{"compound": "orthorhombic ordered AlP0.5Sb0.5", "space_group": "Pmc2_1, #26", "method": "r2SCAN", "formation energy [eV atom⁻¹]": -0.45}
{"compound": "tetragonal AuTiZr2", "space_group": "P4_2/mmc, #131", "method": "WC", "remark": "doubtful: it includes the strain energy of another functional's geometry", "formation energy [eV atom⁻¹]": -0.34}
{"compound": "cubic CuInPd2", "space_group": "Fm-3m, #225", "method": "MS0", "mean atomic volume [Å³/atom]": 15.0}
{"compound": "monoclinic CdHgSe4Zn2", "space_group": "Cm, #8", "system": "+2% uniaxial strain along [100], other dimensions held", "method": "HSE06", "lowest optical-branch frequency at the BZ center (negative for an imaginary mode) [1/cm]": 30.40}
{"compound": "tetragonal CaGeHZn", "space_group": "P4/nmm, #129", "method": "PBEsol", "electronic density of states near the Fermi level (within about 0.2 eV) [states/eV per atom]": 0.256}
{"compound": "trigonal AsGa2InSb2", "space_group": "P3m1, #156", "system": "-4.5% biaxial strain in the (10-10) plane", "method": "r2SCAN", "mean atomic volume [Å³/atom]": 27.3}
{"compound": "CuAg3In2", "space_group": "P2/m", "method": "r2SCAN", "electronic density of states near the Fermi level (within about 0.2 eV) [states/eV per atom]": 0.291, "Drude plasma energy ħω_p averaged over directions [eV]": 8.219, "ρ0λ averaged over transport directions [10⁻¹⁶ Ω m²]": 9.567}
{"compound": "wurtzite beryllium oxide", "system": "-2% biaxial strain in the (10-10) plane", "method": "DD-RSH-CAM", "calculated smallest direct gap [eV]": 12.26, "lab value": "unstrained BeO (wurtzite, P63mc): band gap 10.6 eV"}